DFT results

Q: What does GGA-PBEsol give for AlBP2 [P-4m2] (at 5 GPa)?
A: The volume is 15.1 Å³/atom.

Task: estimate the PET-OMAD-S (machine-learned potential) result for zinc-blende GaP [F-43m] (at 2 GPa).
Answer: volume 19.6 Å³/atom
In the lab, GaP (F-43m) at ambient pressure shows a volume of 20.24 Å³/atom (diffraction).

Q: What does PET-OMat-S (machine-learned potential) give for ordered In0.5Al0.5N [P3m1]?
A: The volume is 13.2 Å³/atom.

Q: What does PET-OMAD-S (machine-learned potential) give for rock-salt RbBr [Fm-3m] (at 3 GPa)?
A: The volume is 34.6 Å³/atom.
As measured, RbBr (Fm-3m) at ambient pressure has a volume of 40.65 Å³/atom (diffraction).

Q: What does LAK give for InGa3P4 [P-4m2]?
A: The volume is 22.3 Å³/atom.

Task: estimate the vdW-DF2 result for KLiS [F-43m].
Answer: volume 27.2 Å³/atom

Q: What does EAM (force field) give for Ta [Im-3m]?
A: The volume is 18.0 Å³/atom.
Measurements on it find a volume of 18.01 Å³/atom (diffraction).

Q: What does optB88-vdW give for CaTiO3 [R-3]?
A: The volume is 12.3 Å³/atom.
As measured, CaTiO3 (Pnma) has a volume of 11.18 Å³/atom (diffraction).

Task: estimate the LDA result for NaCl-type LiH.
Answer: volume 7.5 Å³/atom
Experiment gives it a volume of 8.45 Å³/atom (diffraction).

Q: What does r²SCAN give for Ru2GeTa [P4/mmm] (remark: doubtful)?
A: The volume is 14.8 Å³/atom.

Q: What does PET-OMAD-S (machine-learned potential) give for InGa2AlAs4 [P-42m]?
A: The volume is 24.1 Å³/atom.

Task: estimate the LDA result for rock-salt TaC [Fm-3m] (at 8 GPa).
Answer: volume 10.5 Å³/atom
As measured, TaC (Fm-3m) at ambient pressure has a volume of 11.04 Å³/atom (diffraction).

Q: What does PET-OMAD-S (machine-learned potential) give for AgCd [Pm-3m]?
A: The volume is 18.1 Å³/atom.
In experiments on it, the volume is 18.46 Å³/atom (diffraction).

Q: What does CHGNet 0.3.0 (machine-learned potential) give for LaRu2Si2 [I4/mmm]?
A: The volume is 18.0 Å³/atom.

Task: estimate the PET-OMAD-S (machine-learned potential) result for ordered Mg0.5Zn0.5O [R-3m] (+1.5% biaxial strain in the (11-20) plane).
Answer: volume 9.7 Å³/atom

Task: estimate the TPSS result for MgZnSn [F-43m].
Answer: volume 21.8 Å³/atom